First-principles data

We ran DFT-r2SCAN on Cd3Zn5Br16 (C2) and found that its volume per atom is 33 Å3/atom. We ran r²SCAN+rVV10 on antimony selenide (P-3m1, trigonal) and found that its volume per atom is 28 Å3/atom. In experiments on Sb2Se3 (Pnma), the volume is 26.92 Å³/atom (diffraction). We ran DFT-r2SCAN on Pb3Lu2O6 (R-3c, rhombohedral) and found that its volume per atom is 17 Å3/atom. When Ir3InB (Pm-3m, cubic) is calculated with DFT-r2SCAN, the volume per atom is 14 Å3/atom.